GW (G₀W₀@PBE) gives zinc blende Si₀.₅Ge₀.₅ (#216) a computed smallest direct gap of 2.125 eV. PBE+D3(BJ) gives hexagonal TiMoS₄ (#187) (remark: doubtful) a density of states within about 0.2 eV of the Fermi level of 0.200 states/eV per atom. PBEsol predicts that vacancy-ordered double perovskite Cs2SnCl6 (Fm-3m) (+1% biaxial strain in the (001) plane) has an energy relative to the unstrained cell of 0.365 meV/atom and a mean in-plane stress, positive in tension of 0.182 GPa. PET-OMat-S (machine-learned potential) gives hexagonal LiNa₂CuS₂ (#187) a lowest optical phonon at the zone centre (negative if imaginary) of 81.84 cm⁻¹. LDA gives trigonal MgZn₂Se₃ (#156) a formation energy of -0.83 eV per atom. PBE+U gives orthorhombic Tl₂VO₃ (#62) a computed gap between filled and empty bands at the mesh's k-points, which can be wider than the band gap (0 if under 0.1 eV) of 1.11 eV. AM05 predicts that tetragonal Mo₈N₅ (#115) has a computed band gap of 0.00 eV. TPSS gives tetragonal TiCoNiSi₆ (#107) (uniaxial strain ε = +4.5% along [100]) (remark: doubtful: the k-mesh, or the interpolation on it, may be too coarse) a density of states within about 0.2 eV of the Fermi level of 0.352 states/eV per atom. PBEsol gives MgZn2O3 (Cmc21) (-3% uniaxial strain along [010], other dimensions held) an energy relative to the unstrained cell of 6.929 meV/atom and a uniaxial stress, positive in tension of -5.951 GPa. PBE gives Sc2O2S (P63/mmc) a mean electron effective mass of 0.80 electron masses. HSE06@PBE gives tetragonal SrCa₂F₆ (#139) (uniaxial strain ε = +3% along [100]) a computed smallest direct gap of 9.324 eV. HSE06 gives rhombohedral BiSb₃S₆ (#160) a computed band gap of 0.65 eV. EAM (force field) gives monoclinic ordered W₀.₁₂₅Mo₀.₈₇₅ (#10) a lowest optical phonon at the zone centre (negative if imaginary) of 103.7 cm⁻¹. r2SCAN gives monoclinic In₆As₅Sb (#6) a lattice constant a of 7.577 Å, a lattice constant b of 4.373 Å, a lattice constant c of 10.71 Å, a density of 5.544 g/cm³ and a β of the conventional cell of 90.04 °. PBE+U gives KCuCoF5 (Imma) a net magnetic moment of 0.25 μB per atom. rev-vdW-DF2 gives orthorhombic Pb₂CdAs₂ (#36) (shear strain of +3% between the [100] and [001] directions) a computed band gap of 0.36 eV. GW (G₀W₀@PBE) gives orthorhombic HfSnO₄ (#65) (uniaxial strain ∥ [001]: +2.4%, transverse dimensions constant) a computed smallest direct gap of 3.687 eV. revPBE+D3(BJ) gives orthorhombic In₂AlN₃ (#36) (ε_biax = -1.6% in the (100) plane) a mean electron effective mass of 0.14 electron masses. CHGNet 0.3.0 (machine-learned potential) gives TaNb3Co8 (R3m) (+1.5% biaxial strain in the (0001) plane) an energy relative to the unstrained cell of 4.204 meV/atom and a mean in-plane stress, positive in tension of 3.264 GPa. Measurements on unstrained CdGa2Se4 (I-4) find an electron mass of 0.14 m_e (single crystal, 13 K, analysis of measured exciton spectra). r2SCAN predicts that defect chalcopyrite CdGa₂Se₄ (ε_biax = +0.75% in the (110) plane) has a mean electron effective mass of 0.17 electron masses. PET-OMAD-S (machine-learned potential) gives monoclinic ordered Mg₀.₅Zn₀.₅O (#8) (uniaxial strain ε = -1.5% along [100]) an energy relative to the unstrained cell of 0.917 meV/atom and a uniaxial stress, positive in tension of -1.628 GPa. PET-OMat-S (machine-learned potential) predicts that hexagonal ordered Na₀.₅Li₀.₅S (#194) has a formation energy of -0.84 eV per atom. HSE06 predicts that monoclinic NaOH (P21/m) (+2% biaxial strain in the (001) plane, other dimensions held) has a computed smallest direct gap of 4.727 eV. PBE gives orthorhombic YF₃ (#62) (ε_biax = +4.5% in the (001) plane) an energy relative to the unstrained cell of 17.84 meV/atom and a mean in-plane stress, positive in tension of 4.878 GPa. Measurements on CrVO4 (Cmcm) find a = 5.589, b = 8.252, c = 5.993 Å (on the paper's own axes). PBEsol gives orthorhombic CrVO₄ (ε_biax = +1.6% in the (010) plane) (remark: not the ground state) a lattice constant a of 5.622 Å, a lattice constant b of 8.090 Å, a lattice constant c of 6.094 Å, a density of 4.001 g/cm³, a mean distance to the nearest neighbour of 1.753 Å and a shortest distance from O to its first shell of neighbours of 1.664 Å. When unstrained TiSeTe (CdI2 type, P-3m1) is measured, the density is 5.79 g/cm³ (X-ray diffraction). rev-vdW-DF2 predicts that hexagonal TiSeTe (#187) (ε_biax = -1.5% in the (0001) plane) has a lattice constant a of 3.528 Å, a lattice constant c of 13.35 Å, a density of 5.870 g/cm³, a mean distance to the nearest neighbour of 2.676 Å, a shortest distance from Ti to its first shell of neighbours of 2.590 Å and a longest distance from Ti to its first shell of neighbours of 2.763 Å. BLYP predicts that rhombohedral B₄AlNAs₄ (#160) has a mean electron effective mass of 0.45 electron masses. PBE0@PBE predicts that In2GaBP4 (Pm) has a computed smallest direct gap of 1.617 eV. In the lab, MoN (P63mc) shows a volume of 10.01 Å³/atom (diffraction). LDA gives WC-type MoN (#187) a volume of 9.7 Å³ per atom. SevenNet-0 (machine-learned potential) predicts that rhombohedral In₃ScO₆ (#146) (shear strain of +1.5% between the [11̄00] and [112̄0] directions) has an energy relative to the unstrained cell of 0.520 meV/atom and a shear stress of 0.857 GPa. vdW-DF-cx predicts that monoclinic Ba₂LaNbO₆ (#12) (uniaxial strain ε = -1.5% along [001]) has a computed smallest direct gap of 3.193 eV. r2SCAN gives orthorhombic PtNi₂GeSi₂ (#25) (under an applied pressure of 8 GPa) a volume of 12.5 Å³ per atom.